Simulation summary

Formula; Space group; System; Functional; Cell volume per atom [A^3/atom]; experiment
ordered Sc0.25Ga0.25Al0.5N; P-42m; (001) in-plane biaxial strain of -0.8%; PBEsol; 11.5; -
TiPtSiGe; Pmn21; +3% uniaxial strain along [100]; r2SCAN; 16.1; -
perovskite ScGdO3; -; +0.8% strain applied along the [010] axis; PBEsol; 12.4; unstrained ScGdO3 (Pnma): volume 12.47 Å³/atom (diffraction)
ReZrS2Te2; P-6m2; -; PBE+D3(BJ); 21.9; -
WSSe; P-3m1; -; PBE+D3(BJ); 18.6; -
TaW2Mo; P2/m; +1% uniaxial strain along [010]; EAM (force field); 16.3; -
Nb2Ti2HfN5; R-3m; -; PBEsol; 10.2; -
CoNiSi4; R-3m; +3% biaxial strain in the (10-10) plane; PBE; 13.5; -
ilmenite-type SnZnO3; -; -; PBE; 11.9; -
Al3PAs2; P3m1; -; r2SCAN; 22.0; -
Ni2H; R-3m; +0.5% strain applied along the [0001] axis; PBE; 7.9; -
TaScBa2O6; Pmm2; -; PBEsol; 13.8; -